SnMo3S8 in P-6m2, neutral Sn-on-S antisite (site 3 of 4), 36-atom cell by GFN1-xTB (tight binding) (remark: doubtful: it relaxed to a cell whose proportions differ from the given one's by over 8%) => mean density of states in a window of roughly ±0.4 eV centred on EF 0.300 states/eV per atom
CdCl2-type nickel iodide, isolated sheet, 3 layers by PBEsol (remark: not the ground state) => magnetization M 0.66 μ_B/atom
(11-20)-oriented trigonal ordered In0.5Al0.5P0.5As0.5 surface in No. 156, 6.2 Å film by GLLB-SC => calculated min. direct gap 2.241 eV
orthorhombic ordered In0.5Ga0.5P in No. 31, point defect Ga(P)^× (next to 3 Ga and 1 In), under -2.25% of biaxial strain in the (001) plane, 32-atom cell, from the pure elements by r2SCAN (remark: doubtful: it includes the strain energy of another functional's geometry) => formation enthalpy 2.50 eV
eta-AuSn4 in No. 68 by PBEsol => formation energy -0.13 eV atom⁻¹ [experiment: AuSn4 (phase not stated): formation enthalpy -9.25 kcal/mol (298.15 K)]
orthorhombic vanadyl arsenate in No. 31 by PBE+D3(BJ) => V/N 13.1 A^3/atom [experiment: VAsO5 (P21/c): volume 11.92 Å³/atom (298 K, diffraction)]
reidite (zirconium silicate), (0 0 1) slab, 10.5 Å film by PBE => IP 7.52 eV
WMoSeTe3 in P3m1 by PBE0@PBE => calculated widest DOS gap near the Fermi level EF 1.735 eV, calculated E_LUMO − E_HOMO 1.735 eV
HfSSe in P3m1, sheet, 1 layer by HSE06 (remark: doubtful) => IP 6.20 eV
orthorhombic GeAsSe in No. 52, isolated sheet, 2 layers by LDA => IP 5.79 eV
(1 1 0)-oriented rock salt titanium nitride surface, 17.8 Å film by r2SCAN => work function Φ 2.97 eV [experiment: TiN (Fm-3m): work function 4.7 eV]
monoclinic FeMoGe2 in No. 4 by PET-OMat-S (machine-learned potential) => formation energy -0.05 eV atom⁻¹
orthorhombic ordered Ga1.5Al0.5NAs in No. 35, point defect Ga(Al)^×, 32-atom cell, from the pure elements by PET-OMAD-S (machine-learned potential) => formation enthalpy 0.92 eV
monoclinic Co2SbAsS2 in No. 4 by PBEsol => V/N 14.9 A^3/atom
(0 1 0)-oriented orthorhombic HfPdSi surface in No. 62, 5.8 Å film by AM05 => work function Φ 4.06 eV
tetragonal Lu2CaS4 in No. 141, point defect Zn(Ca), 1 in 4 by HSE06@PBE => calculated widest DOS gap near the Fermi level EF 3.498 eV, calculated E_LUMO − E_HOMO 3.498 eV
trigonal selenium in No. 152, point defect H(i)^×, 27-atom cell by PBEsol => maximum host-atom displacement 0.327 Å
AlBNP in P3m1, (11-20) surface, 11.1 Å film by PBEsol => IP 4.98 eV
MgCuSn in F-43m, (110) surface, 6.6 Å film by LDA (remark: doubtful: it includes the strain energy of another functional's geometry) => surface energy 1.06 J/m²
cubic LuGa3 in No. 221 by RPBE (remark: doubtful: the k-mesh, or the interpolation on it, may be too coarse) => mean density of states in a window of roughly ±0.4 eV centred on EF 0.347 states/eV per atom
orthorhombic TaW in No. 65 by r2SCAN => formation energy -0.06 eV atom⁻¹
Sc3InN4 in R-3m by PBE0 => calculated min. direct gap 3.555 eV
corundum-type titanium(III) oxide in No. 167 by BLYP (remark: doubtful) => mean density of states in a window of roughly ±0.4 eV centred on EF 0.473 states/eV per atom
scheelite-type NaO4I by HSEsol => calculated min. direct gap 3.868 eV
(1 0 0)-oriented α-cristobalite-like carbon dioxide surface, 8.0 Å film by PBE0@PBE => IP 9.80 eV
tetragonal WSi2 in I4/mmm, neutral O interstitial, under -2.4% of biaxial strain in the (001) plane, 27-atom cell, W-rich by revPBE (remark: doubtful: it includes the strain energy of another functional's geometry) => formation enthalpy 3.45 eV
(11-20)-oriented trigonal GaAlNAs surface in No. 156, 5.3 Å film by PBEsol => IP 5.10 eV
monoclinic LaYTaNbO8 in No. 5 by MACE-MPA-0 (machine-learned potential) => V/N 13.4 A^3/atom
6R-calcium disilicide in No. 166, point defect V(Si)^× (site 2 of 2), 24-atom cell, Ca-rich by r2SCAN => formation enthalpy 1.88 eV
cubic Ca3AsCl3 in No. 221, point defect O(Cl), 1 in 12 by SCAN (remark: doubtful: the moment doesn't fit the electron count, so bands are partly filled on this k-mesh) => total spin moment ms of the cell 0.778 μ_B, maximum site-projected spin moment 0.077 μ_B
hcp Gd in P63/mmc by PBEsol => magnetization M 7.63 μ_B/atom [experiment: saturation moment per atom 7.63 μB (low-temperature saturation magnetization)]
(1 0 0)-oriented tetragonal zinc sulfate surface in No. 82, 10.0 Å film by SevenNet-l3i5 (machine-learned potential) => surface energy 0.34 J/m²